Simulation summary

Cr<sub>2</sub>Mo<sub>2</sub>FeCoB<sub>4</sub> (P2/m) by SCAN → density of states within about 0.4 eV of the Fermi level 0.492 states/eV per atom, spin polarisation near the Fermi level 13.90 %, largest spin moment on one atom 1.893 μB
Si<sub>2</sub>GeC (P-4m2) by GFN1-xTB (tight binding) → density of states within about 0.4 eV of the Fermi level 0.112 states/eV per atom, highest zone-centre vibration of the computed cell 491.6 cm⁻¹
IrPt<sub>4</sub> (I4/m), Pt-site Ga, 25% Ga by GGA-PBE → density of states within about 0.4 eV of the Fermi level 0.964 states/eV per atom
Sn3Si5C4Ge4 (P3m1), neutral C vacancy (site 1 of 4), 48-atom cell by TPSS → density of states within about 0.4 eV of the Fermi level 0.228 states/eV per atom
YTiO<sub>3</sub> (R3c) by r²SCAN → density of states within about 0.4 eV of the Fermi level 0.341 states/eV per atom, largest spin moment on one atom 0.835 μB [expt.: YTiO3 (Pnma): ordered moment 0.753 μB (for Ti, 2 K, neutron powder diffraction)]
NiCu<sub>2</sub>Al (F-43m), neutral missing Ni atom, 32-atom cell by GGA-PBEsol → density of states within about 0.4 eV of the Fermi level 0.386 states/eV per atom
Pt<sub>3</sub>NiGeSi<sub>3</sub> (Pm) by vdW-DF-cx → density of states within about 0.4 eV of the Fermi level 0.295 states/eV per atom
zincblende SnGe, Sn-site B, 1 in 16 by optB88-vdW (remark: doubtful) → density of states within about 0.4 eV of the Fermi level 0.120 states/eV per atom
Zr<sub>3</sub>CN<sub>2</sub> (P-3m1), neutral missing Zr atom (site 3 of 3), 36-atom cell by AM05 → density of states within about 0.4 eV of the Fermi level 0.244 states/eV per atom
HfGe2 (Cmcm), Bi substituting for Ge (6-fold site), 12.5% Bi by GGA-PBE → density of states within about 0.4 eV of the Fermi level 0.389 states/eV per atom
W<sub>3</sub>GeSi<sub>5</sub> (Fmm2), Si-site In (next to 1 Ge, 4 Si and 5 W), 6.67% In by r²SCAN (remark: doubtful) → density of states within about 0.4 eV of the Fermi level 0.167 states/eV per atom
Y<sub>2</sub>Zn<sub>17</sub> (R-3m), Zn-site Ni (14-fold site), 5.88% Ni by optB88-vdW → density of states within about 0.4 eV of the Fermi level 0.354 states/eV per atom
GeSi<sub>4</sub>C<sub>4</sub>Sn (P3m1), C-site B (site 1 of 4), 1 in 12 by GGA-PBEsol → density of states within about 0.4 eV of the Fermi level 0.078 states/eV per atom
TiPtSi2 (Pmn21), Ta substituting for Ti, 12.5% Ta by GGA-PBE → density of states within about 0.4 eV of the Fermi level 0.425 states/eV per atom
Ti<sub>2</sub>CN (Pmmn) by optB88-vdW → density of states within about 0.4 eV of the Fermi level 0.306 states/eV per atom
SnSi<sub>2</sub>Ge<sub>3</sub> (P3m1), Si-site In (site 2 of 2), 1 in 8 by PW91 → density of states within about 0.4 eV of the Fermi level 0.133 states/eV per atom
2H-TaS2 (P63/mmc), neutral S vacancy, 24-atom cell by rev-vdW-DF2 (remark: doubtful) → density of states within about 0.4 eV of the Fermi level 0.499 states/eV per atom
C15 ZrV<sub>2</sub>, Zr-site Hf, 12.5% Hf by GGA-PBEsol → density of states within about 0.4 eV of the Fermi level 1.704 states/eV per atom
HfZrTi<sub>2</sub>Nb<sub>2</sub>N<sub>6</sub> (C2) by SCAN → density of states within about 0.4 eV of the Fermi level 0.373 states/eV per atom
spinel FeCr<sub>2</sub>S<sub>4</sub> (Fd-3m) by GGA-PBEsol → density of states within about 0.4 eV of the Fermi level 0.520 states/eV per atom, spin polarisation near the Fermi level 77.62 %, largest spin moment on one atom 2.664 μB [expt.: ordered moment 4.2 μB (powder, for Fe, neutron diffraction)]
ZnAl<sub>3</sub>C<sub>3</sub> (R3m) by r²SCAN (remark: doubtful) → density of states within about 0.4 eV of the Fermi level 0.381 states/eV per atom
half-Heusler NiMnSb, neutral missing Sb atom, 24-atom cell by DFT-LDA → density of states within about 0.4 eV of the Fermi level 0.399 states/eV per atom, spin polarisation near the Fermi level 34.26 %, net spin moment of the cell 32.17 μB, largest spin moment on one atom 4.003 μB
CuO (P6<sub>3</sub>mc) by GGA-PBEsol → density of states within about 0.4 eV of the Fermi level 1.008 states/eV per atom
D023 HfAl<sub>3</sub> (I4/mmm), Hf-site Mo, 1 in 10 by GGA-PBE → density of states within about 0.4 eV of the Fermi level 0.313 states/eV per atom
TaNbC (P3m1) by DFT-LDA (remark: doubtful: the average over energy may be far from the value at the Fermi level itself, and can even change the other way) → density of states within about 0.4 eV of the Fermi level 0.403 states/eV per atom
TaMoSe<sub>4</sub> (C2/m) by DFT-LDA (remark: doubtful) → density of states within about 0.4 eV of the Fermi level 0.481 states/eV per atom
GeSn3 (P2/m) by r²SCAN → density of states within about 0.4 eV of the Fermi level 0.082 states/eV per atom
InAlAsSb (R3m), neutral In antisite on the As site, 28-atom cell by r²SCAN → density of states within about 0.4 eV of the Fermi level 0.400 states/eV per atom
ZrTa<sub>2</sub>C<sub>3</sub> (P-3m1), neutral H in an interstitial position, 36-atom cell by r²SCAN → density of states within about 0.4 eV of the Fermi level 0.264 states/eV per atom
Si11C (Cm), neutral Si vacancy (site 2 of 11), 36-atom cell by revPBE → density of states within about 0.4 eV of the Fermi level 0.138 states/eV per atom
NbSSe, sheet by r2SCAN+rVV10 → density of states within about 0.4 eV of the Fermi level 0.694 states/eV per atom
WTiTeSe<sub>3</sub>, atomically thin sheet by GGA-PBE → density of states within about 0.4 eV of the Fermi level 0.583 states/eV per atom, energy of mixing from WTiTe4 and WTiSe4 as such sheets -5.400 meV/atom